DFT results

When tetragonal CHN (at 2 GPa) is calculated with DFT-LDA, the lowest optical-branch frequency at the BZ center (negative for an imaginary mode) is 306.8 cm^-1.

When VPd6In (P4/mmm) (at 10 GPa) is calculated with TM, the magnetic moment is 0.06 Bohr magnetons per atom.

When triclinic AgCu3In (P-1) is calculated with PET-OMat-S (machine-learned potential), the volume per atom is 15.3 Å3/atom.

We ran GGA-PBEsol on trigonal NaLi2AcP2 (P-3m1) and found that its imaginary part of the refractive index at 193 nm is 2.306.

We ran PBEsol+SOC on VPt (Pm-3m) (on the lattice of TiPt) and found that its magnetic moment is 1.03 Bohr magnetons per atom.

When orthorhombic V11Mn (Immm) is calculated with DFT-LDA, the density of states within about 0.4 eV of the Fermi energy is 1.450 states/eV per atom.

We ran GGA-PBEsol on tetragonal Fe5RhPt2 (I4/mmm) (+2% biaxial strain in the (001) plane, other dimensions held) and found that its density of states within about 0.2 eV of the Fermi energy is 1.174 states/eV per atom, its spin polarization near EF is -34.90 %, its max. atomic spin moment ms is 2.811 μ_B, its magnetocrystalline anisotropy energy (MAE, easy axis positive) is 1.093 meV per atom, its uniaxial magnetocrystalline anisotropy constant Ku (positive for easy axis) is 13.27 MJ/m³ and its element-resolved orbital moment for the most magnetic element is 0.084 μ_B.

When orthorhombic vanadium monotelluride (VTe) (Cmcm) (+2.4% uniaxial strain along [100]) is calculated with DFT-LDA, the max. atomic spin moment ms is 2.290 μ_B.

When monoclinic C5H5Cl3Ti (P2_1/m) (at 1.5 GPa) is calculated with optB88-vdW, the theoretical minimum direct band gap is 2.450 eV.

When triclinic C4H12F4O2Se2Sn2 (P-1) (+2.4% uniaxial strain along [100]) is calculated with HSE06+D3, the unit cell dimension a is 6.000 angstrom, the b-axis length is 7.584 angstrom, the lattice constant c is 7.914 angstrom, the mass density is 2.907 g/cm3, the mean nearest-neighbour (NN) spacing is 1.409 angstrom and the d_min(O–first shell) is 1.713 angstrom.

When triclinic C14H10N4O4 (P-1) (at 2 GPa) is calculated with DD-r²SCANH, the theoretical minimum direct band gap is 6.096 eV.

We ran HSE06+D3 on triclinic tungsten thiotetrabromide (WSBr4) (P-1) (at 0.5 GPa) and found that its longest Br–X distance (X = first-shell neighbor) is 2.482 angstrom and its ΔV/V is -8.534 %.

We ran DSH on cubic potassium astatide (KAt) (F-43m) and found that its theoretical VBM–CBM gap is 6.16 eV.

We ran r²SCAN on triclinic Zr3Ti3N (P1) and found that its unit cell dimension a is 4.941 angstrom, its b-axis length is 5.233 angstrom, its lattice constant c is 5.514 angstrom, its mass density is 5.658 g/cm3, its mean nearest-neighbour (NN) spacing is 2.150 angstrom and its d_min(Zr–first shell) is 2.219 angstrom.

When tetragonal ordered CdSe0.2Te0.8 (I-4m2) is calculated with HSE, the ΔEf is -0.63 eV atom⁻¹.

We ran AM05 on V4TiC5 (R-3m) (at 1.5 GPa) and found that its density of states within about 0.2 eV of the Fermi energy is 0.415 states/eV per atom.

We ran mBEEF on tetragonal ordered CrCo4In2.5Ga0.5 (I4/mmm) (remark: doubtful: it includes the strain energy of another functional's geometry) and found that its ΔEf is 0.07 eV atom⁻¹.

We ran MACE-MPA-0 (machine-learned potential) on trigonal Fe3Co4Mn3 (P3m1) and found that its ΔEf is 0.06 eV atom⁻¹.

We ran r²SCAN+rVV10 on monoclinic LiFeI4 (P2/m) and found that its magnetic moment is 0.83 Bohr magnetons per atom.

When unstrained NbTe2 (C2/m) is measured, the volume is 26.20 Å³/atom (diffraction). When 1T-niobium ditelluride (P-3m1) (-0.8% uniaxial strain along [11-20]) is calculated with optB88-vdW, the volume per atom is 28.6 Å3/atom.

When tetragonal Nb3W4Mo (P4/mmm) is calculated with GGA-PBEsol, the lowest optical-branch frequency at the BZ center (negative for an imaginary mode) is 65.29 cm^-1, the reflectance at 589 nm is 58.64 %, the refractive index n (λ = 193 nm) is 0.971 and the imaginary part of the refractive index at 193 nm is 3.152.

We ran HSE on tetragonal MgCu2TiTe4 (I-42m) and found that its volume per atom is 28.9 Å3/atom.

When NiPd4In (Cmmm) (at 1.5 GPa) is calculated with r²SCAN+rVV10, the density of states within about 0.2 eV of the Fermi energy is 0.660 states/eV per atom, the spin polarization near EF is -46.28 % and the max. atomic spin moment ms is 0.848 μ_B.

When monoclinic V2CrRh5 (Cm) is calculated with r²SCAN (remark: doubtful), the density of states within about 0.4 eV of the Fermi energy is 0.896 states/eV per atom, the spin polarization near EF is 3.33 %, the max. atomic spin moment ms is 2.704 μ_B and the energy measured from that of the Amm2 ordering with an unlike-pair fraction of 100% is 38.88 meV per atom.

We ran evGW0@PBEsol on Mg2Zn2SeTe3 (P-4m2) and found that its theoretical VBM–CBM gap is 2.79 eV.

When monoclinic Au4Ni2Li3 (C2/m) is calculated with GGA-PBEsol, the density of states within about 0.2 eV of the Fermi energy is 0.475 states/eV per atom.

When W3Mo4 (Fmm2) (at 4 GPa) is calculated with GGA-PBEsol, the density of states within about 0.2 eV of the Fermi energy is 0.575 states/eV per atom.

When Pb3F4Br2 (P-3m1) is calculated with GGA-PBEsol, the lowest optical-branch frequency at the BZ center (negative for an imaginary mode) is 24.16 cm^-1, the mean clamped-ion dielectric constant is 3.991, the zero-frequency electronic refractive index (directional average) is 1.998 and the signed birefringence (nε − nω) is -0.137.

We ran GGA-PBEsol on tetragonal Hg2Zn5Se7 (I-4m2) and found that its ΔEf is -0.52 eV atom⁻¹.

Experimentally, unstrained Hf5Ga3 (P63/mcm) has a volume of 19.48 Å³/atom (diffraction). We ran r²SCAN on hexagonal Hf5Ga3 (P6_3/mcm) (-0.8% biaxial strain in the (0001) plane) and found that its volume per atom is 19.2 Å3/atom.

When monoclinic ordered NbMo2.5W2.5 (P2/c) (-0.5% biaxial strain in the (001) plane) is calculated with r²SCAN, the longest Mo–X distance (X = first-shell neighbor) is 2.765 angstrom and the out-of-plane strain normal to (001) is 0.351 %.

When BaRhRuSn2 (P4/nmm) is calculated with HSE (remark: doubtful: it includes the strain energy of another functional's geometry), the ΔEf is -0.44 eV atom⁻¹.